DFT results

Cs₂ZrBr₃Cl₃ (No. 1) | rMGGAC (remark: doubtful) | conduction-band effective mass 2.60 m₀
LaInGaSn (No. 47) | PBEsol (remark: without LO-TO splitting) | top zone-centre optical mode 159 cm-1
MgHf2Zr (P4mm) | PBEsol | lowest Γ-point phonon frequency excluding acoustic modes (imaginary reported as negative) 95.23 cm-1 | phonon-limited in-plane resistivity ρab at 300 K 34.48 μΩ·cm | e-ph resistivity at 300 K (I ∥ c) 57.94 μΩ·cm | electron-phonon coupling parameter 0.598 | average distance an electron travels between collisions at 300 K 3.800 nm
Nb₄NiRu (No. 10) | SevenNet-0 (machine-learned potential) (remark: doubtful: it relaxed to a cell whose proportions differ from the given one's by over 8%) | V/N 16.5 Å³/atom
LiYSeTe (No. 160) | RPA@r²SCAN | enthalpy of formation -1.74 eV per atom
Cu2Sb-type manganese aluminum germanide (No. 129) | HSE06 | density of states N(E) averaged over approximately EF ± 0.2 eV 0.261 states/eV per atom | spin polarization P close to the Fermi level -12.40 % | maximum atom-resolved spin moment 3.846 Bohr magnetons; vs experiment: ordered moment = 1.4 μB (powder, for Mn, neutron diffraction)
potassium lanthanum sulfide (No. 166), [1-100] axis strained by +3%, remaining dimensions unchanged | r2SCAN (remark: without LO-TO splitting) | top zone-centre optical mode 236 cm-1
AlBAs₂ (No. 115), biaxially strained by +1.5% in the (001) plane, cell otherwise fixed | PET-MAD-S 1.6 (machine-learned potential) | total energy per atom referenced to zero strain 5.218 meV per atom | average in-plane normal stress (+ tensile, − compressive) 2.985 GPa
TiHfSb (I4/mmm) | rev-vdW-DF2 | density of states N(E) averaged over approximately EF ± 0.2 eV 1.000 states/eV per atom
BaSrIn₂O₆ (No. 225) | SOGGA (remark: doubtful: the cell and its end members may not have kept one structure) | mixing enthalpy with respect to Pm-3m BaInO₃ and Pm-3m SrInO₃ 2.373 meV per atom
InPS₄ (No. 82) | DD-RSH-CAM | calculated minimum direct energy gap 4.153 eV; vs experiment: band gap = 3.44 eV
Pb₂SnSSe₂ (No. 164), (10-10)-plane biaxial strain: +2% | r2SCAN | total energy per atom referenced to zero strain 5.993 meV per atom | average in-plane normal stress (+ tensile, − compressive) 1.697 GPa
VFeSb (No. 194), -1.5% [1-100] uniaxial strain | HISS (remark: doubtful) | magnetic moment 0.88 μ_B/atom
NbRuCu (No. 107) | PET-MAD-S 1.6 (machine-learned potential) (remark: without LO-TO splitting) | top zone-centre optical mode 222 cm-1
Mg₂LuAg (No. 216) | PET-OMAD-S (machine-learned potential) | V/N 21.0 Å³/atom
ordered Sn₀.₁₂₅Ge₀.₁₂₅Si₀.₇₅ (No. 25) | GFN1-xTB (tight binding) | lowest Γ-point phonon frequency excluding acoustic modes (imaginary reported as negative) 48.84 cm-1